DFT results

Q: What does DFT-PBEsol give for zirconium titanium nitride (ZrTi5N6) in C2/m, monoclinic?
A: The density of states within about 0.4 eV of the Fermi level is 0.408 states/eV per atom.

Task: estimate the MACE-MPA-0 (machine-learned potential) result for Sc5SbSe4Te5 in Cm.
Answer: formation energy -1.23 eV/atom

Q: What does PET-MAD-S 1.6+D3(BJ) (machine-learned potential) give for BiSbSeTe2 in R3m, rhombohedral?
A: The volume is 31.7 Å³/atom.

Task: estimate the DFT-PBE result for Cl2SeSr2 in Ibam, orthorhombic.
Answer: density 2.967 g/cm³, mean distance to the nearest neighbour 2.934 Å, lattice constant a 7.853 Å, lattice constant b 10.78 Å, lattice constant c 8.599 Å and mean distance from the Se site to its 4 nearest neighbours 2.992 Å

Q: What does DFT-PBE give for erbium cobalt boride (ErCoB4) in Pbam, orthorhombic?
A: The formation energy is -0.62 eV/atom.

Task: estimate the PET-OMat-S (machine-learned potential) result for GeLi4O6Si in Cm, monoclinic ([001] axis strained uniaxially by +1.2%).
Answer: volume 10.6 Å³/atom

Task: estimate the DFT-PBEsol result for magnesium tantalum oxide (MgTa2O6) in P4_2/mnm, tetragonal ([001] axis strained uniaxially by +2.4%) (remark: doubtful: the k-points may have missed a band edge, or a crossing of bands).
Answer: mean electron effective mass 1.25 m_e

Task: estimate the PET-OMat-S (machine-learned potential) result for IrCoSi2 in P21 (+1% uniaxial strain along [100]).
Answer: energy relative to the unstrained cell 0.632 meV/atom and uniaxial stress, positive in tension 1.596 GPa

Q: What does PET-OMat-S+D3(BJ) (machine-learned potential) give for Pt2S3Se3Sn in P3m1, trigonal ([11-20] axis strained uniaxially by +0.75%) (remark: doubtful: it relaxed to a cell whose proportions differ from the given one's by over 8%)?
A: The volume is 20.2 Å³/atom.

Q: What does PET-OMAD-S (machine-learned potential) give for Li2O in Fm-3m?
A: The shear modulus (Hill average) is 69.70 GPa, the Young's modulus (Hill average) is 161.7 GPa, the elastic constant C11 is 205.2 GPa, the elastic constant C12 is 16.42 GPa, the elastic constant C44 is 56.81 GPa and the Poisson's ratio (Hill average) is 0.160.
Measurements on it find a Young's modulus of 140 GPa (ceramic), a C11 of 202 GPa (300 K, inelastic neutron scattering), a C12 of 21.5 GPa (300 K, inelastic neutron scattering) and a C44 of 59 GPa (300 K, inelastic neutron scattering).

Q: What does DFT-PBEsol give for sodium protactinium fluoride (Na3PaF8) in I4/mmm, tetragonal ([001] axis strained uniaxially by +2.4%)?
A: The static dielectric constant is 7.1.

Task: estimate the SevenNet-l3i5 (machine-learned potential) result for vacancy-ordered double perovskite Br6K2Pt in Fm-3m, cubic ((001) biaxial strain, ε∥ = +3%, ε⊥ = 0).
Answer: energy relative to the unstrained cell 4.688 meV/atom and mean in-plane stress, positive in tension 0.697 GPa

Q: What does DFT-r2SCAN give for B3CaCoO7 in Cmme, orthorhombic?
A: The largest spin moment on one atom is 0.000 μB.

Task: estimate the DFT-PBEsol result for beta-PtTi.
Answer: volume 15.5 Å³/atom
Experiment gives PtTi (Pm-3m) a volume of 16.26 Å³/atom (diffraction).

Task: estimate the TPSS result for hafnium zirconium titanium oxide (HfZrTi2O8) in Pmm2, orthorhombic (at a pressure of 5 GPa).
Answer: computed smallest direct gap 2.419 eV

Task: estimate the DFT-PBE result for manganese iron nickel phosphide (MnFeNi2P2) in Pmn2_1, orthorhombic ([100] axis strained uniaxially by +1%).
Answer: lattice constant a 3.528 Å, lattice constant b 5.640 Å, lattice constant c 6.725 Å, density 7.199 g/cm³, mean distance to the nearest neighbour 2.214 Å and shortest distance from Mn to its first shell of neighbours 2.277 Å

Q: What does DFT-PBE give for K2NiF4-type O4Sr2Zr (at a pressure of 12 GPa) (remark: doubtful)?
A: The hole mass (harmonic mean over directions) is 1.309 m_e.

Q: What does DFT-PBEsol give for TiNb4Ru5 intermetallic in P4/mmm, tetragonal (shear strain of +5.4% between the [001] and [100] directions)?
A: The computed band gap is 0.00 eV.

Task: estimate the DFT-PBE result for zirconium niobium nitride (ZrNbN2) in P4/mmm, tetragonal.
Answer: density 7.696 g/cm³, mean distance to the nearest neighbour 2.251 Å, lattice constant a 3.184 Å, lattice constant c 4.515 Å and mean distance from the Nb site to its 6 nearest neighbours 2.253 Å

Task: estimate the PBE+D3(BJ) result for HfS2Se2Zr in P-3m1, trigonal ([1-100] axis strained uniaxially by +1%).
Answer: volume 23.1 Å³/atom

Task: estimate the PET-OMat-S (machine-learned potential) result for zirconium tungsten aluminum carbide (Zr3W3Al2C4) in P-3m1, trigonal.
Answer: bulk modulus 180 GPa

Q: What does DFT-PBE give for yttrium scandium gallium nitride (YSc2GaN4) in I4/mmm, tetragonal?
A: The computed band gap is 0.50 eV.

Task: estimate the DFT-r2SCAN result for zirconium niobium nitride (ZrNb2N3) in C2/m, monoclinic.
Answer: density of states within about 0.4 eV of the Fermi level 0.314 states/eV per atom

Task: estimate the DFT-PBEsol result for V10Sn3Si3 in P-62m.
Answer: density of states within about 0.4 eV of the Fermi level 0.850 states/eV per atom